Computed values

* ordered Ge$_{1.5}$Sn$_{1.5}$N$_4$ (space group P-6): DFT (PBE) elastic tensor component C$_{33}$ 269.0 GPa, elastic tensor component C$_{44}$ 45.38 GPa, Poisson's ratio (Voigt–Reuss–Hill average) 0.282, hardness (Vickers, empirical estimate) 7.829 GPa, polycrystalline longitudinal sound velocity 5.553 km s⁻¹, transverse sound velocity v$_t$ of the polycrystalline aggregate 3.062 km s⁻¹
* MgZn3O4 (space group P3m1): DFT (PBE) elastic tensor component C$_{33}$ 186.2 GPa, elastic tensor component C$_{44}$ 39.78 GPa
* AlGaN2 (space group P4/mmm): DFT (PBEsol) elastic tensor component C$_{33}$ 398.4 GPa, elastic tensor component C$_{44}$ 254.4 GPa, Poisson's ratio (Voigt–Reuss–Hill average) 0.203, polycrystalline longitudinal sound velocity 9.200 km s⁻¹, transverse sound velocity v$_t$ of the polycrystalline aggregate 5.614 km s⁻¹, elastic-constant Debye temperature T$_D$ 891.8 K
* PbAs$_2$O$_6$ (space group P-31m), keeping the HgAs$_2$O$_6$ lattice: DFT (PBEsol) elastic tensor component C$_{33}$ 177.9 GPa, elastic tensor component C$_{44}$ 76.17 GPa, Poisson's ratio (Voigt–Reuss–Hill average) 0.327, polycrystalline longitudinal sound velocity 6.150 km s⁻¹, transverse sound velocity v$_t$ of the polycrystalline aggregate 3.122 km s⁻¹, elastic-constant Debye temperature T$_D$ 460.1 K
* ordered Cd$_{0.5}$Zn$_{0.5}$S (space group P3m1): DFT (PBEsol) elastic tensor component C$_{33}$ 127.5 GPa, elastic tensor component C$_{44}$ 19.96 GPa, Poisson's ratio (Voigt–Reuss–Hill average) 0.345, polycrystalline longitudinal sound velocity 4.637 km s⁻¹, transverse sound velocity v$_t$ of the polycrystalline aggregate 2.257 km s⁻¹, elastic-constant Debye temperature T$_D$ 269.7 K
* rhombohedral Bi$_2$Se$_3$: PBE+D3(BJ) elastic tensor component C$_{33}$ 44.21 GPa, elastic tensor component C$_{44}$ 27.92 GPa
* wurtzite CdSe (space group P63mc): DFT (PBE) elastic tensor component C$_{33}$ 73.51 GPa, elastic tensor component C$_{44}$ 12.70 GPa, Poisson's ratio (Voigt–Reuss–Hill average) 0.354, polycrystalline longitudinal sound velocity 3.483 km s⁻¹, transverse sound velocity v$_t$ of the polycrystalline aggregate 1.657 km s⁻¹, elastic-constant Debye temperature T$_D$ 178.9 K; vs experiment: C33 = 84.3 GPa, C44 = 13.17 GPa (single crystal, 298 K), Poisson's ratio = 0.38 (polycrystal, 295 K, from pulse-echo speeds of sound), longitudinal speed of sound = 3.57 km/s (single crystal, low temperature, resonant Brillouin scattering), transverse speed of sound = 1540 m/s (hexagonal, class 6mm, piezoelectrically stiffened shear mode v4D), Debye temperature = 181 K
* AgBeSb (space group P6$_3$mc): DFT (PBEsol) elastic tensor component C$_{33}$ 102.6 GPa, elastic tensor component C$_{44}$ 17.45 GPa, Poisson's ratio (Voigt–Reuss–Hill average) 0.326, polycrystalline longitudinal sound velocity 3.604 km s⁻¹, transverse sound velocity v$_t$ of the polycrystalline aggregate 1.832 km s⁻¹, elastic-constant Debye temperature T$_D$ 228.5 K
* ordered WS$_{1.5}$Se$_{0.5}$ (space group P3m1): GFN1-xTB (tight binding) elastic tensor component C$_{33}$ 83.99 GPa, elastic tensor component C$_{44}$ 13.99 GPa, Poisson's ratio (Voigt–Reuss–Hill average) 0.242
* TiSnS$_4$ (space group P3m1): PBE+D3(BJ) elastic tensor component C$_{33}$ 39.87 GPa, elastic tensor component C$_{44}$ 8.13 GPa, Poisson's ratio (Voigt–Reuss–Hill average) 0.257
* ordered Si$_{0.5}$Ge$_{0.5}$ (space group P3m1): DFT-LDA elastic tensor component C$_{33}$ 202.7 GPa, elastic tensor component C$_{44}$ 47.82 GPa
* 2H-WSSe: PBE+D3(BJ) elastic tensor component C$_{33}$ 69.71 GPa, elastic tensor component C$_{44}$ 23.09 GPa, Poisson's ratio (Voigt–Reuss–Hill average) 0.195